* sodalite-type Al$_6$O$_{12}$SSr$_4$: r2SCAN meta-GGA formation energy -3.24 eV atom⁻¹
* C15 HfMo$_2$: r2SCAN meta-GGA calculated bandgap energy 0.00 eV [lab value: HfMo2 (Laves): band gap = 0 eV (a metal, no gap)]
* HfSiO4 [I41/amd], (110) surface: r2SCAN meta-GGA surface energy per unit area 1.51 J m-2
* lanthanum diarsenide [P2$_1$/c, #14]: HSE06 hybrid DFT formation energy -1.21 eV atom⁻¹
* Y2NiRu3 [R-3m]: r2SCAN meta-GGA elastic shear modulus 51 GPa, tensile modulus 140 GPa
* P2Se5 [Fdd2]: HSE06 hybrid DFT calculated smallest valence-to-conduction band separation at the same k-point 2.56 eV
* AlHNaP [P6$_3$mc, #186], (0001) slab: r2SCAN meta-GGA (remark: may be polar) surface energy per unit area 1.31 J m-2
* GeNSc$_2$ [P6$_3$/mmc, #194], (10$\bar{1}$1) slab: r²SCAN+rVV10 surface energy per unit area 1.71 J m-2
* KV3O7 [C2/m]: r²SCAN+U ρ 3.54 g/cm³, energy above the lowest-energy combination of other phases 5 meV/atom
* Bi2Te3-type diindium tritelluride: r²SCAN+rVV10 magnetization M 0.00 μB/atom
* CsK(OH)2 [I4/mcm]: r²SCAN+rVV10 magnetization M 0.00 μB/atom
* rock-salt titanium monocarbide [Fm$\bar{3}$m, #225]: r2SCAN meta-GGA weighted surface energy of the Wulff shape 1.78 J m-2, fraction of the Wulff shape covered by the predominant {hkl} family 100 %, degree of flatness of the equilibrium particle shape 1, elongation of the Wulff shape 1, ΔE$_f$ (5 nm particle) -0.812 eV atom⁻¹ [lab value: mean surface energy = 1.19 J/m² (polycrystal)]
* Ca$_2$O$_3$V [Immm, #71]: r²SCAN+U formation energy -2.80 eV atom⁻¹
* Bi3SbS6 [P21/m], light: 450, lifetime: 1, gap: HSE06, bands: semilocal: HSE06, with r²SCAN's spin-orbit correction calculated bandgap of the PV cell absorber 1.63 eV
* Si$_2$V$_3$W$_3$ [R32, #155]: r²SCAN+rVV10 calculated bandgap energy 0.00 eV
* CuOTi$_3$ [Cmcm, #63]: r2SCAN meta-GGA mean atomic volume 13.0 Å³ per atom
* LiSc2O3 [Cmmm]: the RPA on formation and cohesion (on r²SCAN's orbitals) RPA cohesive energy 5.97 eV atom⁻¹, formation energy from exact exchange plus RPA correlation (EXX+RPA) -3.19 eV atom⁻¹
* Cu$_3$O$_4$Si [Cmme, #67]: r2SCAN meta-GGA elastic shear modulus 31 GPa, tensile modulus 85 GPa
* FeRh3Al4 [Im-3m]: r2SCAN meta-GGA elastic shear modulus 125 GPa, tensile modulus 310 GPa
* Lu$_2$MnSe$_4$ spinel, (100) slab: r2SCAN meta-GGA (remark: may be polar) surface energy per unit area 0.72 J m-2
* β-antimony(III,V) oxide: diffusion Monte Carlo on cohesion (with LDA's fixed nodes) DMC cohesive energy 4.29 eV atom⁻¹ [lab value: SbO2 (phase not stated): cohesive energy = 4.1853 eV per atom (0 K)]
* CrTiSbO6 [P42nm]: r²SCAN+U ρ 5.47 g/cm³, energy above the lowest-energy combination of other phases 2 meV/atom
* half-Heusler MnPtSn [F-43m]: r2SCAN meta-GGA mean atomic volume 19.9 Å³ per atom [lab value: volume = 20.47 Å³/atom (diffraction)]
* Ni$_5$Sc$_4$Ti [P4/mmm, #123], (112) slab, non-spin-polarized: r2SCAN meta-GGA surface energy per unit area 1.65 J m-2
* gadolinium ruthenate [Fd$\bar{3}$m, #227]: r2SCAN meta-GGA ρ 7.79 g/cm³, energy above the lowest-energy combination of other phases -14 meV/atom, E$_{coh}$ 6.08 eV atom⁻¹
* cesium hexabromotungstate(IV) [I4/mmm, #139]: r2SCAN meta-GGA critical tensile strain ε$_c$ at peak stress 5 %, σ$_{ideal}$ for tension along a cube edge 0.682 GPa
* CaMg$_2$Sb$_2$ [P$\bar{3}$m1, #164]: diffusion Monte Carlo on cohesion (with LDA's fixed nodes, against r²SCAN) diffusion Monte Carlo correction to the cohesive energy -0.14 eV atom⁻¹
* Fe$_3$Ni$_{13}$ [P$\bar{6}$m2, #187]: r2SCAN meta-GGA maximum local magnetic moment 3.15 μB, volume magnetization μ$_{0M}$ 1.24 T, magnitude of the spin polarisation P at the Fermi energy 64 %, FM stabilisation energy against the most favourable competing order 35 meV per magnetic atom
* Ga$_5$MnV [Cmmm, #65], (120) slab: r2SCAN meta-GGA E$_{vac}$ − E$_F$ 4.38 eV
* Co2Ni6Cu3 [R-3m]: PBEsol+DMFT at 600 K with a fixed double counting magnetic-ion PDOS normalized to the total DOS at the poorer DMFT gap edge (0 when the gap is absent or determined by a wide band) 0.00 %, DMFT average long-lived local moment per Co atom 1.01 μB
* AlSe$_3$Y [Ama2, #40]: r²SCAN+rVV10 magnetization M 0.00 μB/atom
* Ag$_2$BeSnTe$_4$ [I$\bar{4}$, #82]: r²SCAN+rVV10 mean atomic volume 29.8 Å³ per atom